{"compound": "Li₃In₂(101̄1)", "space_group": "R3̄m, #166", "system": "t_film = 3.9 Å", "method": "DFT (PBEsol)", "surface energy σ [J/m2]": 0.79}
{"compound": "K₂Cd₂STe₂", "space_group": "C2/m, #12", "method": "OFR2", "volume [A^3/atom]": 32.2}
{"compound": "Mg₅Pt₆In(001)", "space_group": "Immm, #71", "system": "t_film = 12.5 Å", "method": "SevenNet-l3i5 (machine-learned potential)", "surface energy σ [J/m2]": 1.18}
{"compound": "Pd6AlSn2", "space_group": "P-62m", "system": "(10-10) surface, 12.1 Å film", "method": "DFT (PBEsol)", "surface energy σ [J/m2]": 1.40}
{"compound": "Mg₅Y₃", "space_group": "Cmmm, #65", "system": "Li dopant on a Mg site (site 3 of 3), on 1 of 20 sublattice sites", "method": "DFT (PBEsol)", "D(E) averaged from about 0.4 eV below to about 0.4 eV above E_F [states/eV per atom]": 0.867}
{"compound": "V₃Ta₂NbC₆", "space_group": "P4mm, #99", "method": "hybrid DFT (HSE06)", "D(E) averaged from about 0.4 eV below to about 0.4 eV above E_F [states/eV per atom]": 0.344}
{"compound": "rock-salt InAs", "method": "r²SCAN+SOC", "remark": "doubtful: it includes the strain energy of another functional's geometry", "formation energy [eV per atom]": -0.16, "experimental value": "InAs (F-43m): formation enthalpy = -58.6 kJ/mol (298 K)"}
{"compound": "Pd₈AuIn₂(001)", "space_group": "C2/m, #12", "system": "t_film = 12.1 Å", "method": "r²SCAN+SOC", "calculated band gap [eV]": 0.00}
{"compound": "pyrite-type MgO₂", "system": "Rh dopant on a Mg site, on 1 of 8 sublattice sites", "method": "DFT (PBEsol)", "cell spin magnetic moment [μB]": 1, "maximum spin magnetic moment on a single atom [μB]": 0.438}
{"compound": "HfPtAl", "space_group": "P6̄2c, #190", "system": "Pd dopant on a Pt site (9-fold site), on 1 of 12 sublattice sites", "method": "hybrid DFT (HSE06)", "substitution energy E_sub [eV]": 0.85}
{"compound": "Sr3In4Ga2", "space_group": "C2/m", "system": "(010) surface, 9.7 Å film", "method": "DFT (PBEsol)", "surface energy σ [J/m2]": 0.77}
{"compound": "KLiMnCl₆", "space_group": "P312, #149", "system": "neutral interstitial O atom, simulation box of 27 atoms", "method": "hybrid DFT (HSE06)", "calculated largest energy gap near the Fermi level [eV]": 1.257, "calculated HOMO-LUMO gap [eV]": 0.000, "cell spin magnetic moment [μB]": 11, "maximum spin magnetic moment on a single atom [μB]": 3.231}
{"compound": "V2PtSi2", "space_group": "P4/mbm", "system": "Mo substituting for V, 1 in 12", "method": "DFT (r2SCAN)", "remark": "doubtful: it includes the strain energy of another functional's geometry", "substitution energy E_sub [eV]": 0.61}
{"compound": "SrAu₂SnS₄", "space_group": "I222, #23", "method": "vdW-DF2", "harmonic mean of the directional hole effective masses [m_e]": 0.714}
{"compound": "Ga6AlInAs7Sb", "space_group": "Cm", "method": "MS2", "remark": "doubtful: it includes the strain energy of another functional's geometry", "formation energy [eV per atom]": -0.31}
{"compound": "LaAuAgGe₂(100)", "space_group": "I4̄m2, #119", "system": "t_film = 8.7 Å", "method": "r²SCAN+SOC", "calculated band gap [eV]": 0.00}
{"compound": "Cu₂HfSSe₂", "space_group": "C2/m, #12", "method": "HISS", "remark": "doubtful", "harmonic mean of the directional hole effective masses [m_e]": 0.700}
{"compound": "CsAgZrF₆", "space_group": "P312, #149", "system": "neutral F self-interstitial, supercell size: 27 atoms, reference: pure elements", "method": "DFT (PBEsol)", "defect formation energy [eV]": -1.28}
{"compound": "Au2Sn", "space_group": "I4/mmm", "system": "(101) surface, 10.2 Å film", "method": "DFT (r2SCAN)", "D(E) averaged from about 0.2 eV below to about 0.2 eV above E_F [states/eV per atom]": 0.343}
{"compound": "Pd₃CuGa₂(110)", "space_group": "P4/mmm, #123", "system": "t_film = 4.4 Å", "method": "TM", "remark": "doubtful: it includes the strain energy of another functional's geometry", "surface energy σ [J/m2]": 1.44}
{"compound": "Nb₄VRu", "space_group": "P4/mmm, #123", "method": "DFT (PBEsol)", "elastic tensor component C33 [GPa]": 319.3, "elastic tensor component C44 [GPa]": 41.88, "VRH Poisson's ratio": 0.383, "longitudinal acoustic velocity (polycrystalline average) [km s⁻¹]": 5.572, "transverse sound velocity v_t of the polycrystalline aggregate [km s⁻¹]": 2.424, "elastic-constant Debye temperature T_D [K]": 323.0}
{"compound": "monoclinic ZrO₂", "space_group": "P2₁/c, #14", "system": "Mn dopant on a Zr site, on 1 of 8 sublattice sites", "method": "hybrid DFT (HSE06)", "calculated largest energy gap near the Fermi level [eV]": 3.326, "calculated HOMO-LUMO gap [eV]": 3.326, "cell spin magnetic moment [μB]": 3, "maximum spin magnetic moment on a single atom [μB]": 2.779, "experimental value": "undoped ZrO2 (P21/c): band gap = 5.5 eV"}
{"compound": "Ca4Au6In2Al7Ga", "space_group": "I-42m", "method": "PET-OMat-S (machine-learned potential)", "formation energy [eV per atom]": -0.54}
{"compound": "TaMoN", "space_group": "P4/nmm, #129", "system": "Na dopant on a Ta site, on 1 of 8 sublattice sites", "method": "hybrid DFT (HSE06)", "D(E) averaged from about 0.4 eV below to about 0.4 eV above E_F [states/eV per atom]": 0.216}